Simulation summary

Within revPBE, HfTiO4 (P4/mmm) (remark: doubtful: it includes the strain energy of another functional's geometry) is found to have a formation energy from the elements of -2.8 eV atom⁻¹. Measurements on HfTiO4 (orthorhombic alpha-PbO2 type, disordered, Pbcn) find a formation enthalpy of -2034 kJ/mol (powder, 298 K, oxide-melt solution calorimetry with tabulated oxide enthalpies).